compound; symmetry; system; theory; remark; result; observed
cubic AlAs (110); -; 14.2 Å film; GGA-PBEsol; -; valence band maximum below the vacuum level 5.35 eV; AlAs (F-43m): ionisation energy = 6 eV
InGaAlN3; P3m1; (11-20) surface, 9.9 Å film; GGA-PBE; -; conduction band minimum below the vacuum level 4.35 eV; -
TiMnSi₂ (titanium manganese silicide); Pmn2₁; -; PET-OMat-S (machine-learned potential); -; compression modulus 148 GPa; -
HfZrSe₂Te₂; P3̄m1; neutral Zr antisite on the Hf site (Zr_Hf), 24-atom cell, from the pure elements; r²SCAN+rVV10; doubtful: it includes the strain energy of another functional's geometry; energy of formation -0.21 eV; -
wurtzite GaAs (101̄0); P6₃mc; 3.5 Å film; PET-OMAD-S (machine-learned potential); -; γ_surf 0.51 J m⁻²; GaAs (F-43m): surface energy = 0.76 J/m² (single crystal, (110) face, double cantilever beam)
BiTaO₄ (bismuth tantalum oxide); Pmn2₁; -; SevenNet-0 (machine-learned potential); -; volume 14.7 Å^3/atom; BiTaO4 (Pnna): volume = 13.72 Å³/atom (diffraction)
δ-WN; P-6m2; -; GGA-PBE; -; "DOS within ~0.2 eV of EF 0.515 states/eV per atom; average Fermi velocity 7.066 10⁵ m/s"; -
face-centered cubic Pb (001); -; 7.4 Å film; EAM (force field); -; γ_surf 0.59 J m⁻²; Pb (fcc, Fm-3m): mean surface energy = 0.6 J/m²
marcasite-type CuSe₂; -; -; GGA-PBE; -; DOS within ~0.2 eV of EF 0.485 states/eV per atom; -
orthorhombic PtSi (010); Pnma; 7.2 Å film; PET-MAD-S 1.6 (machine-learned potential); -; γ_surf 1.60 J m⁻²; -
r-TiAl₂; -; Nb dopant on a Ti site (Nb_Ti), 1 in 8; GGA-PBEsol; -; "length of lattice vector a 3.936 Å; c-axis lattice parameter 24.17 Å; mean distance between the dopant and its 12 nearest neighbours 2.826 Å; relative change in mean atomic volume 0.246 %"; -
Ag-Cu compound AgCu; P4/nmm; (001)-oriented surface, 7.2 Å film; GGA-PBEsol; -; DOS within ~0.2 eV of EF 0.309 states/eV per atom; -
Ga₂AlSbAs₂ (010); Imm2; 8.3 Å film; SevenNet-0 (machine-learned potential); -; γ_surf 0.47 J m⁻²; -
SnO2; -; (010) film, about 12 Å thick, with S for the outermost O; LAK; -; conduction band minimum below the vacuum level 5.64 eV; -
Z-phase NbCrN; -; -; WC; -; DOS within ~0.4 eV of EF 0.372 states/eV per atom; -
Y₂Lu₂O₃S₃; Pm; -; GGA-PBE; doubtful: it includes the strain energy of another functional's geometry; excess enthalpy over a mechanical mixture of Pm Y₄O₃S₃ and Pm Lu₄O₃S₃ 1.454 meV per atom; -
zinc-blende InSb (110); F4̄3m; 13.9 Å film; GGA-PBE; -; conduction band minimum below the vacuum level 3.96 eV; electron affinity = 4.59 eV (single crystal, (110) face, photoelectric threshold minus gap)
HfSnO₄ (hafnium tin oxide); C2/m; (100)-oriented surface, 5.3 Å film; GGA-PBE; -; valence band maximum below the vacuum level 6.00 eV; -
In₂GaAlO₆ (indium gallium aluminum oxide); R3̄; (112̄0)-oriented surface, 7.9 Å film; GGA-PBEsol; -; "mean NN distance 1.927 Å; slab thickness d between the centres of the outermost atoms 7.165 Å; shortest interatomic contact 1.803 Å"; -
TaVO₅ (tantalum vanadium oxide); P2₁/m; -; GGA-PBEsol; -; calculated electronic band gap 1.53 eV; -
In₃AsSb₂; P3̄m1; -; r²SCAN+rVV10; -; DOS within ~0.4 eV of EF 0.473 states/eV per atom; -
GaAlO₃ (gallium aluminum oxide); R3̄; Sn dopant on an Al site (Sn_Al), 1 in 8; GGA-PBE; -; substitutional energy 6.18 eV; -
Bi₄S₃Se₃; Pm; Si dopant on a Bi site (Si_Bi) (site 7 of 8), 1 in 16; DFT-LDA; -; substitutional energy 0.71 eV; -
B1 SrSe; -; -; GGA-PBEsol; -; "polycrystalline Poisson's ratio ν (Hill average) 0.235; longitudinal sound speed in the polycrystalline material 4.268 km/s; transverse sound velocity vt of the polycrystalline aggregate 2.511 km/s; Debye temperature derived from elastic moduli 267.1 K"; -
TaNbC2; P4/mmm; (110) surface, 11.1 Å film; WC; -; DOS within ~0.2 eV of EF 0.352 states/eV per atom; -
cubic perovskite KMgF3; Pm-3m; Bi substituting for Mg, 1 in 7; GGA-PBEsol; doubtful: it includes the strain energy of another functional's geometry; substitutional energy 7.65 eV; -
ZrO2; P42/nmc; Bi substituting for Zr, 1 in 8; GGA-PBE; -; "total spin moment ms of the cell 1 Bohr magnetons; largest single-site spin moment (m_max) 0.174 Bohr magnetons"; -
perovskite CaTiO₃ (001); Pnma; 10.7 Å film; HSE06 hybrid DFT; -; calculated electronic band gap 4.31 eV; bulk CaTiO3 (perovskite, Pnma): band gap = 3.5 eV (approximate)
orthorhombic PbF₂; -; -; MACE-MPA-0 (machine-learned potential); -; volume 16.9 Å^3/atom; volume = 15.91 Å³/atom (diffraction)
IrPtSi₂ (iridium platinum silicide); P2₁/m; -; MACE-MPA-0 (machine-learned potential); -; compression modulus 208 GPa; -
ZrSSe; P3m1; sheet, 3 layers; PBE+D3(BJ); -; conduction band minimum below the vacuum level 5.25 eV; -
Hg₄Se₃S; P4̄3m; -; AM05; -; excess enthalpy over a mechanical mixture of F4̄3m HgSe and F4̄3m HgS 4.229 meV per atom; -